DFT results

r²SCAN gives Pd2In3 intermetallic [#164] a calculated band gap of 0.00 eV. r²SCAN predicts that the hafnium niobium carbide HfNbC2 [#166] has a calculated band gap of 0.00 eV. r²SCAN gives the lithium magnesium nickel oxide LiMg5Ni2O8 [#123] a calculated band gap of 0.00 eV. HSE06 gives BaNb2O6 [Pbam] a calculated band gap of 4.13 eV. Measurements on BaNb2O6 (C2221) find a band gap of 3.84 eV (powder, diffuse reflectance). r²SCAN gives TaV4Mn5 intermetallic [#139] a calculated band gap of 0.00 eV. an optimally tuned hybrid with spin-orbit coupling predicts that ZnLi2B2O5 [#4] has a calculated band gap of 8.16 eV. HSE06 with spin-orbit coupling gives CuTaS2 [R3m] a calculated band gap of 0.24 eV. r²SCAN predicts that the europium iridium silicide EuIrSi [#109] has a calculated band gap of 0.00 eV.